Computed values

Crystal	Symmetry	Case	Method	Remark	Result	lab value
tetragonal V$_4$MoAl	P4/mmm	2 GPa	r2SCAN	without LO-TO splitting	highest optical phonon frequency at Γ 356 cm⁻¹	-
tetragonal ordered Mg$_{0.25}$Zn$_{0.75}$O	P-4m2	-	r2SCANh	-	calculated VBM–CBM gap 2.59 eV	Mg0.25Zn0.75O (alloy, P63mc): band gap = 3.83 eV (film, optical absorption)
orthorhombic W$_2$CoNi	Pmm2	-	r2SCAN	-	density ρ 15.60 g/cm3; avg. NN distance r$_{NN}$ 2.582 angstrom; cell parameter a 2.648 angstrom; cell parameter along the b axis 4.253 angstrom; lattice constant c 4.586 angstrom; mean distance between the cobalt site and the 12 closest atoms 2.627 angstrom	-
tetragonal AlB$_3$N$_4$	P-4m2	-	HSE06	-	minimum optical phonon frequency ω$_{min}$ at the Γ point (imaginary modes negative) 292.1 cm⁻¹	-
hexagonal TaNiCo	P6$_3$/mmc	fixed TaIrCo cell	HSE06	-	magnetic moment per atom 0.69 μB per atom	-
tetragonal Ta$_3$TiV$_2$C$_6$	P4mm	-	OFR2	-	average volume per atom 10.3 Å^3/atom	-
cubic YZrAl$_4$	F-43m	-	PBEsol	-	K$_0$ 101 GPa	-
tetragonal silver indium telluride (AgInTe$_2$)	P-4m2	-	PET-OMAD-S (machine-learned potential)	-	average volume per atom 33.1 Å^3/atom	AgInTe2 (I-42d): volume = 33.02 Å³/atom (diffraction)
orthorhombic V$_3$Pd$_6$ZnCd$_2$	Cmmm	-	PBEsol	-	formation energy -0.32 eV atom⁻¹	-
AlB2-type hafnium diboride	-	-	r2SCAN	-	cell parameter a 3.135 angstrom; lattice constant c 3.482 angstrom; density ρ 11.21 g/cm3; avg. NN distance r$_{NN}$ 2.044 angstrom; avg. distance from B to its 3 NNs 1.810 angstrom	a = 3.141 Å (hexagonal), density = 11.2 g/cm³ (hexagonal, theoretical density)
quartz (silicon dioxide)	P3$_2$21	1.5 GPa	HSE06	-	calculated minimum vertical band gap 8.129 eV	SiO2 (P42/mnm) at ambient pressure: optical gap = 8.75 eV (single crystal, 290 K, optical absorption threshold)
CuAsSe	P-3m1	-	optB86b-vdW	-	formation energy -0.04 eV atom⁻¹	-
tetragonal Cr$_2$Pd	P4/nmm	2 GPa	CHGNet 0.3.0 (machine-learned potential)	-	average volume per atom 12.9 Å^3/atom	-
alpha-SnSe	Pnma	-0.8% uniaxial strain along [100]	LDA	-	minimum optical phonon frequency ω$_{min}$ at the Γ point (imaginary modes negative) 33.91 cm⁻¹	-
Nb8Tl	Fmmm	-	r2SCAN	-	electronic density of states near the Fermi level (within about 0.2 eV) 0.916 states/eV per atom	-
Ta4WCr	P4/mmm	-	HSE12	-	calculated VBM–CBM gap 0.00 eV	-
tetragonal Nb$_3$RuMo$_4$	P4/mmm	-	LDA	-	calculated VBM–CBM gap 0.00 eV	-
tetragonal V$_3$WRu$_2$	P4/mmm	-	r2SCAN+SOC	-	average volume per atom 13.7 Å^3/atom	-
InGa2Te2Se	Cm	+3% biaxial strain in the (001) plane	r2SCAN+D3(BJ)	-	strain energy E$_s$ 8.404 meV atom⁻¹; mean in-plane stress σ$_∥$ (positive = tensile) 1.362 GPa	-
trigonal Sn$_2$SiC	P3m1	+1% axial strain in the [0001] direction	HSE06	without LO-TO splitting	highest optical phonon frequency at Γ 549 cm⁻¹	-
SnPbGe4S2Te4	Cm	-	PBEsol	-	shear sound speed (polycrystalline) 2.086 km s⁻¹; θ$_D$ from elastic constants 232.9 K	-
rhombohedral Cd$_2$YBiO$_6$	R3	-	r2SCAN	-	density ρ 7.388 g/cm3; avg. NN distance r$_{NN}$ 2.146 angstrom; cell parameter a 5.688 angstrom; lattice constant c 14.89 angstrom; mean distance between the cadmium site and the 6 closest atoms 2.363 angstrom	-
rhombohedral Hf$_3$Mg$_2$	R-3m	-	vdW-DF-C09	without LO-TO splitting	highest optical phonon frequency at Γ 306 cm⁻¹	-
monoclinic Na$_2$ScSbS$_4$	P2/m	-	HSE06	-	calculated VBM–CBM gap 2.17 eV	-
tetragonal ordered NaBa$_{0.5}$Sr$_{0.5}$Bi	P-4m2	-	HSE06	-	calculated VBM–CBM gap 1.14 eV	-
ordered cubic perovskite lead indium niobate	-	-	PBEsol	-	minimum optical phonon frequency ω$_{min}$ at the Γ point (imaginary modes negative) -179.8 cm⁻¹; orientationally averaged electronic relative permittivity ε$_r$,∞ 6.938; directionally averaged long-wavelength refractive index 2.634; birefringence (n$_e$ − n$_o$) 0.000	-
orthorhombic ordered Sr$_2$As$_{0.5}$P$_{0.5}$	Cmcm	-	HSE06	-	formation energy -0.91 eV atom⁻¹	-
Sn2Ge5C	Cmm2	+1.6% biaxial strain in the (100) plane	PET-OMat-S (machine-learned potential)	-	minimum optical phonon frequency ω$_{min}$ at the Γ point (imaginary modes negative) 58.82 cm⁻¹	-
tetragonal Ti$_3$Fe$_2$Ni	P4/mmm	-	HISS	-	calculated VBM–CBM gap 0.00 eV	-
tetragonal sodium bisulfide (NaHS)	I4/m	(001) biaxial strain, ε$_∥$ = +2.4%, ε$_⊥$ = 0	r2SCAN	without LO-TO splitting	highest optical phonon frequency at Γ 2563 cm⁻¹	-
rhombohedral Rb$_3$LuCl$_6$	R-3	-	r2SCAN	-	cell parameter a 8.068 angstrom; lattice constant c 18.39 angstrom; density ρ 3.094 g/cm3; avg. NN distance r$_{NN}$ 2.794 angstrom; average distance between each Cl atom and its closest neighbour 2.591 angstrom	-
orthorhombic ZrMo$_3$B$_4$	Pmm2	-	optB86b-vdW	-	electronic density of states near the Fermi level (within about 0.2 eV) 0.382 states/eV per atom	-